* Ta2MoAsP2 [Amm2, orthorhombic]: GGA-PBEsol (remark: without LO-TO splitting) top zone-centre optical mode 391 1/cm
* dichlorodifluoromethane [Fdd2, orthorhombic], at 6 GPa: LDA (remark: doubtful: it relaxed to a cell whose proportions differ from the given one's by over 8%; without LO-TO splitting) top zone-centre optical mode 1093 1/cm
* CrB-type strontium monosilicide [Cmcm, orthorhombic]: HISS (remark: without LO-TO splitting) top zone-centre optical mode 365 1/cm
* Ni2As [Fm-3m, cubic]: GGA-PBEsol (remark: without LO-TO splitting) top zone-centre optical mode 270 1/cm
* B1 sodium bromide, +1.12% shear strain between [110] and [001]: r²SCAN (remark: without LO-TO splitting) top zone-centre optical mode 140 1/cm [measured: NaBr (Fm-3m): highest zone-centre phonon 135 cm⁻¹ (film, far-infrared transmission)]
* Ga5N3P2 [R3m, rhombohedral]: GGA-PBEsol (remark: without LO-TO splitting) top zone-centre optical mode 635 1/cm
* NaZn2AlTe4 [I-42m, tetragonal]: optPBE-vdW (remark: without LO-TO splitting) top zone-centre optical mode 295 1/cm
* LaPd2Si [R-3m, rhombohedral], on the lattice of LaPd2Ga: PET-OMAD-S (machine-learned potential) (remark: without LO-TO splitting) top zone-centre optical mode 238 1/cm